Crystal, Space group, System, experiment, Method, Remark, Result
chalcopyrite CdSnP2, I-42d, -, "electron mass = 0.036 m_e (chalcopyrite, 300 K)", RPBE, doubtful: the gap is so narrow that the bands may be inverted, electron effective mass 0.03 electron masses
wurtzite GaN, P63mc, "(10-10) surface, 8.3 Å film", "electron affinity = 4.06 eV ((10-10) face, scanning tunnelling spectroscopy in vacuum)", PBE, -, electron affinity 4.4 eV